r²SCAN gives a neutral B vacancy (V(B)) in TaRu3B (space group Pm-3m, no. 221) (supercell of 35 atoms) a density of states within about 0.4 eV of the Fermi level of 0.357 states/eV per atom. PBEsol predicts that VNiGe (space group Pnma, no. 62) has a density of states within about 0.4 eV of the Fermi level of 0.892 states/eV per atom. PBEsol gives a substitutional Pb impurity at the Ga site (Pb(Ga)) (14-fold site) in YRuGa3 (space group Pm-3m, no. 221) (substitution level 1/18) a density of states within about 0.4 eV of the Fermi level of 0.392 states/eV per atom. EV93 predicts that YZrCo2 (space group P4/mmm, no. 123) has a density of states within about 0.4 eV of the Fermi level of 0.549 states/eV per atom, a spin polarisation near the Fermi level of 29.51 % and a largest spin moment on one atom of 1.133 μB. r²SCAN+SOC predicts that a substitutional Au impurity at the Co site (Au(Co)) (4-fold site) in Ti4Co7Ge6 (space group Im-3m, no. 229) (substitution level 1/14) has a density of states within about 0.4 eV of the Fermi level of 0.825 states/eV per atom. HSE06 gives a substitutional Ti impurity at the vanadium site (Ti(V)) in TaVGe (space group P-62m, no. 189) (substitution level 1/9) a density of states within about 0.4 eV of the Fermi level of 0.201 states/eV per atom, a spin polarisation near the Fermi level of 3.74 %, a net spin moment of the cell of 11.92 μB and a largest spin moment on one atom of 1.723 μB. LDA gives a neutral Cu vacancy (V(Cu)) (next to 2 Al and 10 Cu) in Cu7Al (space group Fm-3m, no. 225) (supercell of 32 atoms) a density of states within about 0.4 eV of the Fermi level of 0.291 states/eV per atom. HSE06 gives a substitutional Cd impurity at the Ca site (Cd(Ca)) in ordered Sr0.5Ca0.5RhGe (space group P4mm, no. 99) (substitution level 1/4) a density of states within about 0.4 eV of the Fermi level of 0.394 states/eV per atom. r²SCAN predicts that Sc4Ta2BC3 (space group P1, no. 1) has a density of states within about 0.4 eV of the Fermi level of 0.414 states/eV per atom, a shear modulus (Hill average) of 101.2 GPa, a Young's modulus (Hill average) of 243.2 GPa, an energy of mixing from Sc2TaC2 and Sc2TaB2 in the C2/c structure of -3.626 meV/atom, a Poisson's ratio (Hill average) of 0.202 and a longitudinal speed of sound in a polycrystal of 6.447 km/s. LDA gives a substitutional Pb impurity at the Ir site (Pb(Ir)) in LaIr2B2N (space group I4/mmm, no. 139) (substitution level 1/10) a density of states within about 0.4 eV of the Fermi level of 0.320 states/eV per atom. LDA predicts that NbCo2Sn (space group Pmma) has a density of states within about 0.4 eV of the Fermi level of 0.884 states/eV per atom, a spin polarisation near the Fermi level of -9.03 % and a largest spin moment on one atom of 0.516 μB. HSE06 predicts that a neutral Ge-on-Sc antisite in La2Sc2Ge2N (space group I4/mmm) (35-atom cell) has a density of states within about 0.4 eV of the Fermi level of 0.430 states/eV per atom. PBEsol predicts that Mn2Ga3 (space group P4/m, no. 83) has a density of states within about 0.4 eV of the Fermi level of 0.537 states/eV per atom, a spin polarisation near the Fermi level of -15.14 % and a largest spin moment on one atom of 2.507 μB. PBEsol predicts that a neutral Bi vacancy (V(Bi)) (site 2 of 3) in Cs4TlBi3 (space group Pmm2, no. 25) (supercell of 32 atoms) has a density of states within about 0.4 eV of the Fermi level of 0.500 states/eV per atom. r²SCAN gives a substitutional Sr impurity at the Zr site (Sr(Zr)) in ZrTe (space group P-6m2, no. 187) (substitution level 1/18) a density of states within about 0.4 eV of the Fermi level of 0.398 states/eV per atom. PBEsol gives CeRu2Ge2 (space group I4/mmm, no. 139) a density of states within about 0.4 eV of the Fermi level of 1.603 states/eV per atom, a spin polarisation near the Fermi level of 38.58 % and a largest spin moment on one atom of 0.511 μB. When it is measured, the ordered moment is 1.98 μB (for Ce, 1.5 K, neutron powder diffraction). LDA predicts that a neutral Hf vacancy (V(Hf)) (site 4 of 4) in Hf4NbCN4 (space group R3m, no. 160) (supercell of 30 atoms) has a density of states within about 0.4 eV of the Fermi level of 0.270 states/eV per atom. HSE06 predicts that a substitutional Co impurity at the Fe site (Co(Fe)) (site 3 of 5) in Fe10O11 (space group P-1, no. 2) (substitution level 1/20) (remark: not the ground state) has a density of states within about 0.4 eV of the Fermi level of 0.029 states/eV per atom, a spin polarisation near the Fermi level of -100 %, a net spin moment of the cell of 83 μB and a largest spin moment on one atom of 4.069 μB. HISS predicts that In substituting for Ag in Mg2Au2Ag (space group P4/mbm) (1 in 8) has a density of states within about 0.4 eV of the Fermi level of 0.253 states/eV per atom. r²SCAN gives a substitutional Sc impurity at the Zr site (Sc(Zr)) in Hf4ZrCu (space group P4/mmm, no. 123) (substitution level 1/4) a density of states within about 0.4 eV of the Fermi level of 0.982 states/eV per atom. HSE06 predicts that a neutral Mo-on-Ti antisite (site 2 of 2) in Ti2MoAl5 (space group P4/mmm) (32-atom cell) has a density of states within about 0.4 eV of the Fermi level of 0.356 states/eV per atom. BEEF-vdW predicts that Bi substituting for Sn in Ag2CuSnS4 (space group I-4) (1 in 4) has a density of states within about 0.4 eV of the Fermi level of 0.624 states/eV per atom. PBEsol predicts that a substitutional Mn impurity at the Mo site (Mn(Mo)) in TaWMo2N4 (space group P-3m1, no. 164) (substitution level 1/8) has a density of states within about 0.4 eV of the Fermi level of 0.382 states/eV per atom, a spin polarisation near the Fermi level of 10.19 %, a net spin moment of the cell of 2.805 μB and a largest spin moment on one atom of 2.687 μB. r²SCAN+SOC gives a substitutional Zn impurity at the Ag site (Zn(Ag)) (site 3 of 3) in Ba6Ag5Ga (space group C2/m, no. 12) (substitution level 1/10) a density of states within about 0.4 eV of the Fermi level of 0.763 states/eV per atom. r²SCAN predicts that PtTe2 (space group P-3m1, no. 164) has a density of states within about 0.4 eV of the Fermi level of 0.350 states/eV per atom. r²SCAN+SOC predicts that a neutral Pt vacancy (V(Pt)) (next to 2 Hf, 8 Pt and 2 Sc) in ScHfPt6 (space group P4/mmm, no. 123) (supercell of 32 atoms) has a density of states within about 0.4 eV of the Fermi level of 0.407 states/eV per atom. HSE06 predicts that Ti2NbPd (space group P4/mmm) has a density of states within about 0.4 eV of the Fermi level of 0.721 states/eV per atom. HSE06 predicts that Mg3Cu2Zn2P4 (space group P-3m1, no. 164) has a density of states within about 0.4 eV of the Fermi level of 0.026 states/eV per atom. AM05 gives a substitutional Ga impurity at the In site (Ga(In)) (site 2 of 2) in SrLa5In4 (space group P4/mmm, no. 123) (substitution level 1/16) a density of states within about 0.4 eV of the Fermi level of 1.044 states/eV per atom. r²SCAN gives MgPt7Ge2Bi2 (space group Fmmm) a density of states within about 0.4 eV of the Fermi level of 0.494 states/eV per atom. PBEsol predicts that VCoNi2 (space group P4/mmm, no. 123) (remark: doubtful: the average over energy may be far from the value at the Fermi level itself, and can even change the other way) has a density of states within about 0.4 eV of the Fermi level of 1.063 states/eV per atom. r²SCAN gives a substitutional Fe impurity at the Co site (Fe(Co)) in CoPt3 (space group I4/mmm, no. 139) (substitution level 1/8) a density of states within about 0.4 eV of the Fermi level of 0.979 states/eV per atom, a spin polarisation near the Fermi level of -23.08 %, a net spin moment of the cell of 25.08 μB and a largest spin moment on one atom of 3.456 μB.